First-principles data

K5AuSb2(10-10) slab in R-3m, d_slab = 6.9 Å by DFT-PBE → average distance from each atom to its closest neighbor 3.124 angstrom, slab thickness d between the centres of the outermost atoms 8.414 angstrom, shortest nearest-neighbor distance 2.585 angstrom
tungstenite (tungsten disulfide) in P6_3/mmc, ultrathin sheet, 3-layer slab by DFT (LDA) → VBM depth below vacuum 5.38 eV [measured: WS2 (R3m): ionisation energy = 5.74 eV (film, 1 layer)]
indium(100) slab in I4/mmm, d_slab = 8.4 Å by WC (remark: doubtful) → density of electronic states g(E) within roughly 0.2 eV on either side of the Fermi level 0.375 states/eV per atom
RuCo2 in P-3m1 by DFT (LDA) (remark: not the ground state) → magnetic moment 0.77 μB per atom
CoB4 in Pnnm by DFT-PBEsol → E_form -0.10 eV/atom
Cd2SSe in P3m1, neutral S vacancy (site 3 of 3), 36-atom cell, from the pure elements by DFT-r2SCAN → E_f 3.08 eV
SbVSe4 in P2/m by DFT (LDA) (remark: doubtful: the cell's symmetry or starting geometry may have kept it from a lower structure) → magnetic moment 0.04 μB per atom
SnSiO4 in C2221 by DFT-PBEsol → average electron effective mass 0.54 m_0